formula & space group & system & functional & remark & result & experiment \\
\hline
Sr3Mg3In2Ga & P-62m & - & HSE06 & - & lowest Γ-point phonon frequency excluding acoustic modes (imaginary reported as negative) 62.07 1/cm & - \\
MoSn3S6Se2 & Pm & - & rev-vdW-DF2 & - & theoretical Eg 0.00 eV & - \\
Y2LaO4I & No. 123 & - & BEEF-vdW & without LO-TO splitting & highest phonon wavenumber at q = 0 (without LO–TO splitting) 504 1/cm & - \\
LiI & No. 194 & - & PET-OMAD-S+D3(BJ) (machine-learned potential) & - & formation energy from the elements -1.52 eV per atom & LiI (NaCl type, Fm-3m): formation enthalpy = -271.1 kJ/mol (298 K) \\
MnBa2Se4 & No. 69 & uniaxially strained by -2% along [100] & r2SCAN & not the ground state & net spin moment 0.00 μ_B/atom & - \\
PbSr2Ba3O6 & No. 5 & - & MACE-MPA-0+D3(BJ) (machine-learned potential) & - & lowest Γ-point phonon frequency excluding acoustic modes (imaginary reported as negative) -30.00 1/cm & - \\
Au6InSn & Cmmm & +0.75% shear strain between [100] and [010] & rSCAN & - & density of electronic states g(E) within roughly 0.2 eV on either side of the Fermi level 0.346 states/eV per atom & - \\
Al2Mg3P4 & No. 15 & - & PET-OMat-S (machine-learned potential) & - & bulk modulus B 50 GPa & - \\
NiCo3Mn4 & No. 139 & - & r2SCAN & - & formation energy from the elements -0.21 eV per atom & - \\
ZrSc2Mg & No. 123 & - & r2SCAN & - & volume 23.8 Å^3/atom & - \\
MgGeO2 & I4mm & - & RPA@r²SCAN & doubtful: it includes the strain energy of another functional's geometry & formation energy from the elements -1.91 eV per atom & - \\
La3GeS2 & No. 15 & - & HSE06 & doubtful: it includes the strain energy of another functional's geometry & energy relative to the Immm ordering -1.485 meV per atom & - \\
Co2Cu2Fe3 & No. 12 & - & PBEsol & - & volume 11.0 Å^3/atom & - \\
wurtzite ZnSe & P63mc & +3% uniaxial strain along [11-20] & PBEsol & - & volume 22.6 Å^3/atom & unstrained ZnSe (P63mc): volume = 22.39 Å³/atom (diffraction) \\
Hg2SiTe4 & I-42m & - & PBEsol & - & lowest Γ-point phonon frequency excluding acoustic modes (imaginary reported as negative) 35.55 1/cm & - \\
NbPt2SSe5 & P3m1 & at 2 GPa & rev-vdW-DF2 & - & density of electronic states g(E) within roughly 0.2 eV on either side of the Fermi level 0.369 states/eV per atom & - \\